First-principles data

| crystal | space group | functional | volume [Å³/atom] | measured |
|---|---|---|---|---|
| CrSi63 | #215 | r2SCAN | 20.2 | - |
| GeAs2Te4 | #31 | rev-vdW-DF2 | 28.2 | - |
| Mo5InB5 | Cmmm | r2SCAN | 11.6 | - |
| AuScO2 | P63/mmc | HSE06 | 13.8 | - |
| Sr7HgZn16O24 | #10 | HSE06 | 12.4 | - |
| HgBe2Te3 | #36 | r2SCAN+rVV10 | 25.9 | - |
| Cs4Ag2TaSbTe8 | #5 | r2SCAN+rVV10 | 40.1 | - |
| La4ScAu2Bi | #140 | r2SCAN+rVV10 | 29.4 | - |
| TaCo2Ru | #123 | r2SCAN | 13.1 | - |
| GeSeS | #14 | r2SCAN+D4 | 26.5 | - |
| Ti2NbAl3 | Cmmm | r2SCAN | 16.2 | - |
| Rb2Zn2ThSeS4 | #15 | r2SCAN | 28.1 | - |
| zirconium tetrachloride | #18 | r2SCAN+rVV10 | 26.7 | ZrCl4 (P2/c): volume = 27.82 Å³/atom (diffraction) |
| InNbMoO7 | #147 | r2SCAN+rVV10 | 14.1 | - |
| YAc2V2N6 | #139 | r2SCAN | 13.8 | - |
| K2Sc9Te10 | #164 | r2SCAN+rVV10 | 28.3 | - |
| Pb12Ti11TcO35F | #42 | HSEsol | 12.4 | - |
| Hf5Re3Hg3 | P4/nmm | r2SCAN | 19.2 | - |
| K2Se | Pnma | HSE06 | 34.6 | K2Se (Fm-3m): volume = 37.69 Å³/atom (diffraction) |
| YAuO2 | #166 | HSE06 | 16.5 | - |
| Y2Ag2In | #127 | r2SCAN | 23.8 | - |
| pyrochlore neodymium zirconate | - | r2SCAN | 14.0 | volume = 13.86 Å³/atom (diffraction) |
| La47ScNi15N | #8 | r2SCAN | 30.2 | - |
| RbTi2O4 | C2/m | r2SCAN | 13.0 | - |
| CsZr2N3 | #194 | r2SCAN | 15.6 | - |
| Ba7Sr16CdFe16N32 | P1 | r2SCAN | 18.8 | - |
| BaRu2B2 | I4/mmm | r2SCAN | 18.1 | - |
| Zn8Sb15IF64 | #8 | rev-vdW-DF2 | 14.9 | - |
| BiSbF7 | P1 | HSE06 | 19.4 | - |
| Zr6O2N5 | R-3m | r2SCAN | 12.1 | - |
| CsBa7Cu4(AsO4)7(SO4) | #6 | r2SCAN+U | 17.5 | - |
| Ti2NbAu2 | #139 | optB86b-vdW | 16.9 | - |